Calculations on 8H-SiC in P63mc with GFN1-xTB (tight binding) yield a cell volume per atom of 11.3 Å³/atom. Measurements on it find a volume of 10.34 Å³/atom (8-layer polytype, diffraction).
With PET-OMat-S (machine-learned potential), we obtain for AuInSTe in I212121 a cell volume per atom of 29.3 Å³/atom.
With DFT-PBEsol, we obtain for MgCuP in Pnma a cell volume per atom of 14.5 Å³/atom.
With DFT-PBE, we obtain for NaHZnP2O7 in P-1 (uniaxial strain ε = +3% along [100]) a cell volume per atom of 11.5 Å³/atom. When unstrained NaHZnP2O7 (P-1) is measured, the volume is 10.75 Å³/atom (diffraction).